Calculated properties

| Formula | Space group | System | Method | Remark | Result | experiment |
|---|---|---|---|---|---|---|
| InGaAlN3 | P3m1 | - | DFT (LDA) | doubtful | harmonic average of the effective mass of holes over crystal directions 0.422 m₀ | - |
| hexagonal AlInO3 | P63/mmc, no. 194 | +1% biaxial strain in the (0001) plane | DFT-PBEsol | - | cell length a 3.287 Å; c 11.79 Å; mass density 5.713 g/cc; mean nearest-neighbour (NN) spacing 1.941 Å; shortest O–neighbor distance in the first coordination shell 1.876 Å; longest O bond length in the first coordination shell 1.898 Å | - |
| titanium aluminium carbide 312 MAX phase | - | +2% uniaxial strain along [11-20] | DFT-PBE | - | c 18.59 Å; mass density 4.165 g/cc; mean nearest-neighbour (NN) spacing 2.231 Å; shortest C–neighbor distance in the first coordination shell 2.072 Å; longest C bond length in the first coordination shell 2.218 Å; mean ε_trans -0.361 % | unstrained Ti3AlC2 (312 MAX phase, P63/mmc): density = 4.2 g/cm³; unstrained Ti3AlC2 (MAX phase, P63/mmc): a = 3.07, c = 18.57 Å |
| orthorhombic Ba2O6PbTi | Amm2, no. 38 | +1.5% biaxial strain in the (001) plane, other dimensions held | DFT-PBE | - | strain-induced change in total energy 5.042 meV per atom; average of the two in-plane principal stresses (tension taken as positive) 3.594 GPa | - |
| trigonal As5GaIn5Sb | P3m1, no. 156 | - | DFT-r2SCAN | - | formation energy per atom -0.37 eV atom⁻¹ | - |
| tetragonal BiMg2Rb2Sb | P4mm, no. 99 | - | PET-OMat-S (machine-learned potential) | - | formation energy per atom -0.51 eV atom⁻¹ | - |
| rhombohedral HfNCl (hafnium chloronitride) | R-3m, no. 166 | - | PBE+D3(BJ) | - | cell length a 3.574 Å; c 27.67 Å; mass density 7.420 g/cc; mean nearest-neighbour (NN) spacing 2.321 Å; shortest Hf–neighbor distance in the first coordination shell 2.111 Å; longest Hf bond length in the first coordination shell 2.165 Å | a = 3.58, c = 27.71 Å (beta (SmSI-type), hexagonal setting, powder XRD) |
| cubic ordered InAs0.75P0.25 | P-43m, no. 215 | +2.4% biaxial strain in the (001) plane | PET-OMat-S (machine-learned potential) | - | strain-induced change in total energy 7.313 meV per atom; average of the two in-plane principal stresses (tension taken as positive) 1.664 GPa | - |
| hexagonal AsBrRe | P-6m2, no. 187 | - | rVV10 | - | mass density 9.256 g/cc; mean nearest-neighbour (NN) spacing 2.649 Å; cell length a 3.181 Å; c 13.96 Å; average of the 3 shortest interatomic distances from the As site 2.580 Å | - |
| Rb2S | Pnma | - | DFT-PBEsol | - | formation energy per atom -1.02 eV atom⁻¹ | Rb2S (Fm-3m): formation enthalpy = -365 kJ/mol (298 K) |
| monoclinic ordered In0.25Ga0.5Al0.25As | Cm, no. 8 | +1.5% uniaxial strain along [001] | GW (G₀W₀@PBE) | - | calculated lowest direct bandgap 1.351 eV | - |
| orthorhombic Sb2Te3 (antimony tritelluride) | Pnma, no. 62 | +1% biaxial strain in the (100) plane | PET-OMat-S+D3(BJ) (machine-learned potential) | - | strain-induced change in total energy 1.146 meV per atom; average of the two in-plane principal stresses (tension taken as positive) 0.575 GPa | - |
| fluorite-type lanthanum dihydride | - | - | MACE-MPA-0 (machine-learned potential) | - | formation energy per atom -0.71 eV atom⁻¹ | formation enthalpy = -49.7 kcal/mol, or -0.718 eV/atom (dissociation pressure) |
| tetragonal O6PbSrTi2 | P4/mmm, no. 123 | +1.5% biaxial strain in the (001) plane | DFT-PBE | - | mean atomic volume 12.6 Å³ per atom | - |
| trigonal ordered Hf0.6Zr0.4S0.6Se1.4 | P3m1, no. 156 | -1.5% biaxial strain in the (0001) plane | rVV10 | - | strain-induced change in total energy 4.858 meV per atom; average of the two in-plane principal stresses (tension taken as positive) -2.149 GPa | - |
| cubic Cd2O6SiTi | Fm-3m, no. 225 | - | MACE-MPA-0+D3(BJ) (machine-learned potential) | - | lowest zone-centre optic mode frequency (negative when imaginary) -240.3 cm-1 | - |
| Y2Ga2AlN5 | R-3m | - | MACE-MPA-0+D3(BJ) (machine-learned potential) | - | lowest zone-centre optic mode frequency (negative when imaginary) -108.7 cm-1 | - |
| NbSe2 (niobium(IV) selenide) | - | nanosheet | DFT-r2SCAN | without LO-TO splitting | highest Γ-point phonon frequency 292 cm-1 | - |
| ThMnSe3 | Cmcm | - | SevenNet-l3i5 (machine-learned potential) | not the ground state | mean atomic volume 24.3 Å³ per atom | volume = 23.95 Å³/atom (diffraction) |
| tetragonal HINaRb | P4mm, no. 99 | -1% uniaxial strain along [001] | GW (G₀W₀@LDA) | - | calculated bandgap 5.26 eV | - |
| orthorhombic Al5Cu | Pmmn, no. 59 | at 1.5 GPa | EAM (force field) | - | mean atomic volume 14.6 Å³ per atom | - |
| PtP2 | P-3m1 | - | DFT (LDA) | - | density of states N(E) averaged over approximately EF ± 0.2 eV 0.354 states/eV per atom | - |
| monoclinic ordered Cd0.25Zn0.75O | Cm, no. 8 | at 12 GPa | DFT-PBE | - | calculated bandgap 0.38 eV | Cd0.25Zn0.75O (alloy, P63mc): band gap = 2.46 eV (film, near-band-edge luminescence) |
| InGaPAs | P3m1 | - | DFT-PBE | - | mean atomic volume 25.1 Å³ per atom | - |